Computed values

With rVV10, we obtain for S$_3$TaTeW (P3m1, trigonal) (remark: without LO-TO splitting) a highest phonon wavenumber at q = 0 (without LO–TO splitting) of 375 cm-1.
With DFT (PBEsol), we obtain for MgZrIrCo (F-43m) (remark: without LO-TO splitting) a highest phonon wavenumber at q = 0 (without LO–TO splitting) of 315 cm-1.
Calculations on AlCoMn$_2$ (F$\bar{4}$3m, cubic) (+1% [001] uniaxial strain) with r2SCAN meta-GGA (remark: without LO-TO splitting) yield a highest phonon wavenumber at q = 0 (without LO–TO splitting) of 338 cm-1.
With r2SCAN meta-GGA, we obtain for FeNb$_2$V$_3$ (R$\bar{3}$m, rhombohedral) (+3% biaxial strain in (0001), no Poisson relaxation) (remark: without LO-TO splitting) a highest phonon wavenumber at q = 0 (without LO–TO splitting) of 371 cm-1.
Calculations on tetragonal rutile O$_2$Sn with DFT-LDA (remark: without LO-TO splitting) yield a highest phonon wavenumber at q = 0 (without LO–TO splitting) of 758 cm-1. In the lab, it shows a highest zone-centre phonon of 773 cm⁻¹ (rutile (cassiterite), Raman).
Calculations on hexagonal B$_2$Ti (-0.75% [11$\bar{2}$0] uniaxial strain) with DFT (PBEsol) (remark: without LO-TO splitting) yield a highest phonon wavenumber at q = 0 (without LO–TO splitting) of 924 cm-1.
Calculations on GeO$_3$Zn (P$\bar{1}$, triclinic) (lattice parameters set to ZnTiO$_3$ values) with DFT (PBEsol) (remark: without LO-TO splitting) yield a highest phonon wavenumber at q = 0 (without LO–TO splitting) of 785 cm-1.
Calculations on L21 MgNi$_2$Sb with HSE06 hybrid DFT (remark: without LO-TO splitting) yield a highest phonon wavenumber at q = 0 (without LO–TO splitting) of 279 cm-1.
Calculations on Hg$_2$LiS$_2$Se$_2$Tl (C2, monoclinic) with r2SCAN meta-GGA (remark: without LO-TO splitting) yield a highest phonon wavenumber at q = 0 (without LO–TO splitting) of 373 cm-1.
Calculations on CdSiP2 (I-42d) with r2SCAN meta-GGA (remark: without LO-TO splitting) yield a highest phonon wavenumber at q = 0 (without LO–TO splitting) of 477 cm-1.
With r2SCAN meta-GGA, we obtain for NbO$_3$Rb (R3m, rhombohedral) (lattice parameters set to KNbO$_3$ values) (remark: without LO-TO splitting) a highest phonon wavenumber at q = 0 (without LO–TO splitting) of 580 cm-1.
Calculations on F$_4$LiY (P4/mmm, tetragonal) with PET-MAD-S 1.6 (machine-learned potential) (remark: without LO-TO splitting) yield a highest phonon wavenumber at q = 0 (without LO–TO splitting) of 436 cm-1. In the lab, F4LiY (I41/a) shows a highest zone-centre phonon of 447 cm⁻¹ (Raman).
Calculations on Bi$_2$Cu$_2$O$_2$SSe (P4mm, tetragonal) (+2.4% uniaxial deformation along [001], cell otherwise fixed) with rVV10 (remark: without LO-TO splitting) yield a highest phonon wavenumber at q = 0 (without LO–TO splitting) of 406 cm-1.
Calculations on AuRhTi (C2/c, monoclinic) (lattice parameters set to TiRhCu values) with PET-OMat-S (machine-learned potential) (remark: without LO-TO splitting) yield a highest phonon wavenumber at q = 0 (without LO–TO splitting) of 289 cm-1.
With HSE12, we obtain for AuNi$_2$ (I4/mmm, tetragonal) (remark: doubtful: it relaxed to a cell whose proportions differ from the given one's by over 8%; without LO-TO splitting) a highest phonon wavenumber at q = 0 (without LO–TO splitting) of 225 cm-1.
With r2SCAN meta-GGA, we obtain for CSiTi$_3$ (Pm$\bar{3}$m, cubic) (remark: without LO-TO splitting) a highest phonon wavenumber at q = 0 (without LO–TO splitting) of 704 cm-1.
Calculations on Ag$_3$CuTi$_2$ (P$\bar{6}$m2, hexagonal) ((11$\bar{2}$0) biaxial strain, ε = -0.75%) with SevenNet-l3i5 (machine-learned potential) (remark: without LO-TO splitting) yield a highest phonon wavenumber at q = 0 (without LO–TO splitting) of 212 cm-1.
Calculations on Cs$_2$S$_3$Si (C2/m, monoclinic) (-1.5% [010] uniaxial strain) with r2SCAN meta-GGA (remark: without LO-TO splitting) yield a highest phonon wavenumber at q = 0 (without LO–TO splitting) of 583 cm-1.
Calculations on AuPtTi$_2$ (Cmmm, orthorhombic) with MACE-MPA-0 (machine-learned potential) (remark: without LO-TO splitting) yield a highest phonon wavenumber at q = 0 (without LO–TO splitting) of 242 cm-1.
With DFT (PBEsol), we obtain for Cd$_3$Se$_7$Zn$_4$ (R3m, rhombohedral) (+2% biaxial strain in (0001), no Poisson relaxation) (remark: without LO-TO splitting) a highest phonon wavenumber at q = 0 (without LO–TO splitting) of 227 cm-1.
With DFT (PBEsol), we obtain for MgCd3O4 (P-43m) (+1.5% uniaxial strain along [110], other dimensions held) (remark: without LO-TO splitting) a highest phonon wavenumber at q = 0 (without LO–TO splitting) of 480 cm-1.
Calculations on ordered Ba$_{0.5}$Sr$_{0.5}$O$_2$ (Cmmm, orthorhombic) ((100) biaxial strain, ε = +1%) with r2SCAN meta-GGA (remark: without LO-TO splitting) yield a highest phonon wavenumber at q = 0 (without LO–TO splitting) of 918 cm-1.
With r2SCAN meta-GGA, we obtain for CdMg$_2$Se$_5$Zn$_2$ (R3m, rhombohedral) ((0001) biaxial strain, ε = +0.5%) (remark: without LO-TO splitting) a highest phonon wavenumber at q = 0 (without LO–TO splitting) of 321 cm-1.
With r2SCAN meta-GGA, we obtain for HgGa4Sb4Te (R3m) (+2% uniaxial strain along [11-20], other dimensions held) (remark: doubtful: differences from other cells or methods may come from unequal k-meshes, smearings or other settings; without LO-TO splitting) a highest phonon wavenumber at q = 0 (without LO–TO splitting) of 218 cm-1.
Calculations on GaIn$_2$LaO$_6$ (R$\bar{3}$, rhombohedral) with optPBE-vdW (remark: without LO-TO splitting) yield a highest phonon wavenumber at q = 0 (without LO–TO splitting) of 563 cm-1.
Calculations on Mo$_2$S$_8$TaW (P3m1, trigonal) (lattice parameters set to TaWV$_2$S$_8$ values) with rVV10 (remark: without LO-TO splitting) yield a highest phonon wavenumber at q = 0 (without LO–TO splitting) of 436 cm-1.
Calculations on ordered Zn$_{0.25}$Hg$_{0.75}$S (I$\bar{4}$2m, tetragonal) with r2SCAN meta-GGA (remark: without LO-TO splitting) yield a highest phonon wavenumber at q = 0 (without LO–TO splitting) of 296 cm-1.
With r2SCAN meta-GGA, we obtain for Ca$_2$O$_3$Sr (P$\bar{3}$m1, trigonal) (under 12 GPa) (remark: without LO-TO splitting) a highest phonon wavenumber at q = 0 (without LO–TO splitting) of 555 cm-1.
Calculations on ZrCuZn2 (F-43m) with PET-OMAD-S (machine-learned potential) (remark: without LO-TO splitting) yield a highest phonon wavenumber at q = 0 (without LO–TO splitting) of 224 cm-1.
With r2SCAN meta-GGA, we obtain for Al$_3$As$_2$InN$_2$ (P3m1, trigonal) (under 10 GPa) (remark: without LO-TO splitting) a highest phonon wavenumber at q = 0 (without LO–TO splitting) of 747 cm-1.
With DFT (PBEsol), we obtain for NiSn$_4$ (I4/mmm, tetragonal) ((001) biaxial strain, ε = +1.2%) (remark: without LO-TO splitting) a highest phonon wavenumber at q = 0 (without LO–TO splitting) of 168 cm-1.
With PET-OMAD-S (machine-learned potential), we obtain for NbPdSi (Pnma, orthorhombic) (remark: without LO-TO splitting) a highest phonon wavenumber at q = 0 (without LO–TO splitting) of 378 cm-1.